Calculated properties

tetragonal Sc4Mg3Co (P4/mmm) | r²SCAN | V/N: 21.5 Å³ per atom
3R-La2Ni7 | r²SCAN | V/N: 14.7 Å³ per atom [measured: La2Ni7 (P63/mmc): volume = 15.21 Å³/atom (diffraction)]
orthorhombic In3O3N (Ima2) | r²SCAN | V/N: 13.7 Å³ per atom
Cs2Mo3O9(SeO3) (P63) | r²SCAN | V/N: 16.2 Å³ per atom
tetragonal KMnF3 (I4/mcm) | r2SCAN+U | V/N: 14.6 Å³ per atom [measured: KMnF3 (Pm-3m): volume = 14.70 Å³/atom (298 K, diffraction)]
monoclinic Sr3Pd4Sn4 (C2/m) | r²SCAN | V/N: 25.9 Å³ per atom
C7H12CuN5S3 (P21/m) | r2SCAN+rVV10 | V/N: 10.4 Å³ per atom
ZrZn2Al (P4/mmm) | r²SCAN | V/N: 16.5 Å³ per atom
triclinic Na2Mo4O13 (P-1) | r²SCAN | V/N: 13.8 Å³ per atom
Li2NiMn3O8 (P4332) | r2SCAN+U | V/N: 9.7 Å³ per atom
trigonal BaCaCdBr6 (P-31c) | r2SCAN+rVV10 | V/N: 34.8 Å³ per atom
tetragonal Ba2PtAu3Ge4 (P-4m2) | r²SCAN | V/N: 22.4 Å³ per atom